Simulation summary

orthorhombic SSn (Pnma, no. 62), uniaxial strain ε = -0.5% along [001] | rev-vdW-DF2 | unit-cell parameter a: 11.36 Å | lattice parameter b: 4.034 Å | unit-cell parameter c: 4.295 Å | ρ: 5.089 g/cm³ | mean distance to the closest neighbouring atom: 2.646 Å | smallest first-neighbour distance of sulfur: 2.646 Å; vs measured: SSn (Pnma): a = 11.188, b = 3.977, c = 4.318 Å (295 K, powder XRD, on the paper's own axes); unstrained SSn (herzenbergite, Pnma): density 5.22 g/cm³
Al$_2$LaO$_6$Sc (Imm2, no. 44), at 3 GPa | GGA-PBEsol | min. optical phonon freq. at Γ (imag. as negative): -127.0 cm^-1 | direction-averaged optical dielectric constant: 4.626 | n$_{avg}$ (long-wavelength limit, mean over directions): 2.151
ScYO3 (R3c), -2.25% uniaxial strain along [0001], other dimensions held | PBE0 | computed minimum direct band gap: 6.825 eV
Ga2TeSe (P3m1), P3m1 order with 10% unlike pairs | PET-OMAD-S+D3(BJ) (machine-learned potential) | total energy with respect to the P3m1 configuration with 40% unlike-atom pairs: 0.187 meV/atom
AgCl$_2$In (R$\bar{3}$m, no. 166) | PET-MAD-S 1.6 (machine-learned potential) | Hill-averaged shear modulus G$_H$: 4.74 GPa | isotropic Young's modulus in the Voigt–Reuss–Hill (VRH) scheme: 13.57 GPa | C$_{11}$: 35.68 GPa | C$_{12}$: 28.49 GPa | C$_{13}$: 31.42 GPa | C$_{33}$: 44.42 GPa
BaFeO$_3$ (P6$_3$/mmc, no. 194), shear strain of +2.25% between the [1$\bar{1}$00] and [11$\bar{2}$0] directions | SevenNet-0 (machine-learned potential) | strain energy per atom: 0.756 meV/atom | shearing stress (τ): 0.746 GPa
AuNi (P$\bar{6}$m2, no. 187) | GGA-PBEsol | total magnetic moment per atom: 0.17 μB/atom
O$_5$SnW (I4mm, no. 107) | r²SCAN | average electron effective mass: 1.34 m0
GaInP$_2$ (P3m1, no. 156) | GGA-PBEsol | unit-cell parameter a: 3.986 Å | unit-cell parameter c: 13.19 Å | ρ: 4.510 g/cm³ | mean distance to the closest neighbouring atom: 2.419 Å
hexagonal CrTe, (0001)-plane biaxial strain: +1% | GGA-PBE (remark: not the ground state) | average volume per atom: 22.5 Å³/atom; vs measured: unstrained CrTe (P63/mmc): volume 21.31 Å³/atom (diffraction)
CSiTaZr (R3m, no. 160), at 16 GPa | r²SCAN | N(E) within ~0.2 eV of E$_F$: 0.602 states/eV per atom | mean Fermi velocity ⟨v$_F$⟩: 4.295 10⁵ m/s
S$_4$SnV (P$\bar{3}$m1, no. 164), uniaxial ε_[1$\bar{1}$00] = +2%, ε$_⊥$ = 0 | PBE+D3(BJ) | N(E) within ~0.2 eV of E$_F$: 0.346 states/eV per atom | degree of spin polarisation around E$_F$: 89.45 % | maximum site-projected spin moment: 1.141 Bohr magnetons | strain energy per atom: 3.127 meV/atom | σ$_{uniaxial}$ (tensile > 0): 2.504 GPa
antifluorite Ca$_2$Si | r2SCAN+D3(BJ) | Hill-averaged shear modulus G$_H$: 28.66 GPa | isotropic Young's modulus in the Voigt–Reuss–Hill (VRH) scheme: 69.69 GPa | C$_{11}$: 91.93 GPa | C$_{12}$: 15.32 GPa | C$_{44}$: 23.57 GPa
AlGa$_5$P$_6$ (Cm, no. 8), uniaxial strain ε = -1% along [010] | PET-MAD-S 1.6 (machine-learned potential) | average volume per atom: 20.2 Å³/atom
S$_2$V (Pnnm, no. 58) | r²SCAN | computed band-gap energy: 0.00 eV
HfO$_4$S$_4$Zr$_3$ (Cmmm, no. 65) | DFT-LDA | E$_{form}$: -2.76 eV atom⁻¹
O$_6$P$_2$Zn (Cc, no. 9) | GGA-PBEsol | average volume per atom: 13.4 Å³/atom; vs measured: volume 13.17 Å³/atom (293 K, diffraction)
Ge$_2$NiPd$_2$Ti (P$\bar{6}$m2, no. 187) | PET-OMat-S (machine-learned potential) | average volume per atom: 14.8 Å³/atom
C$_2$Ca$_3$Cd$_2$Hf$_3$ (P$\bar{4}$m2, no. 115) | PET-MAD-S 1.6 (machine-learned potential) (remark: without LO-TO splitting) | highest phonon wavenumber at q = 0 (without LO–TO splitting): 604 cm^-1
CoNi (R$\bar{3}$m, no. 166) | r²SCAN | total magnetic moment per atom: 1.23 μB/atom; vs measured: CoNi (Fm-3m): saturation moment per atom 1.2 μB (extrapolated to 0 K and infinite field, magnetic induction)
Ge4SSe3 (Pm) | r2SCAN+rVV10 | unit-cell parameter a: 4.517 Å | lattice parameter b: 3.756 Å | unit-cell parameter c: 10.87 Å | ρ: 5.038 g/cm³ | mean distance to the closest neighbouring atom: 2.505 Å | interaxial angle β in the conventional cell: 90.32 deg
CrLi$_2$O$_4$V (C2/c, no. 15) | PBE+U | maximum site-projected spin moment: 2.960 Bohr magnetons
Cl$_6$CrMnTl$_2$ (P4/mmm, no. 123) | PET-OMat-S (machine-learned potential) | B$_0$: 36 GPa
Cd$_3$S$_5$TeZn$_3$ (P3m1, no. 156) | PET-OMAD-S (machine-learned potential) | average volume per atom: 23.3 Å³/atom
GaIn$_2$N$_5$Sc$_2$ (R3m, no. 160), uniaxial strain ε = +3% along [0001] | GGA-PBEsol | avg. transverse strain ε$_T$: -0.536 %
InN$_5$Sc$_4$ (Immm, no. 71), (010)-plane biaxial strain: +0.8% | PET-OMat-S (machine-learned potential) | average volume per atom: 12.0 Å³/atom
O$_6$Pb$_2$TiZr (Pmm2, no. 25), (001)-plane biaxial strain: -1% | GGA-PBE | strain energy per atom: 0.904 meV/atom | half-trace of the in-plane stress tensor (compression negative): -0.903 GPa
AlBNSb (P$\bar{6}$m2, no. 187) | DFT-LDA | min. optical phonon freq. at Γ (imag. as negative): -215.7 cm^-1
Ga$_3$InO$_6$ (R32, no. 155) | GGA-PBE | computed band-gap energy: 2.11 eV; vs measured: (In0.25Ga0.75)2O3 (alloy): band gap 4.55 eV (PLD film)
Co$_5$Eu$_2$Mn$_{12}$ (R$\bar{3}$m, no. 166) | PBE+U | unit-cell parameter a: 8.708 Å | unit-cell parameter c: 11.92 Å
AsIn$_2$Li$_2$Sb$_3$Sn$_2$ (Fmm2, no. 42) | GGA-PBE | N(E) within ~0.2 eV of E$_F$: 0.358 states/eV per atom
NbO$_4$Ru (Cmmm, no. 65) | GGA-PBE (remark: doubtful: it includes the strain energy of another functional's geometry) | E$_{form}$: -1.75 eV atom⁻¹